Formula, Space group, Case, Functional, Result, experimental value
WSe2, P-6m2, at 4 GPa, r2SCAN+D3(BJ), calculated smallest direct gap 1.810 eV, WSe2 (P63/mmc) at ambient pressure: smallest direct gap 1.62 eV (spectroscopic ellipsometry)
CuZnHgBSe4, "I-4, no. 82", -1% uniaxial deformation along [100], r²SCAN, calculated smallest direct gap 0.557 eV, -
Mg3ZnPb2S4Se2, P1, "+1.5% biaxial strain in the (001) plane, other dimensions held", HSE06, "calculated smallest direct gap 2.824 eV; energy relative to the unstrained cell 3.557 meV/atom; mean in-plane stress, positive in tension 1.468 GPa", -
Mg3Zn3Se5Te, "P3m1, no. 156", -, GGA-PBEsol, calculated smallest direct gap 0.852 eV, -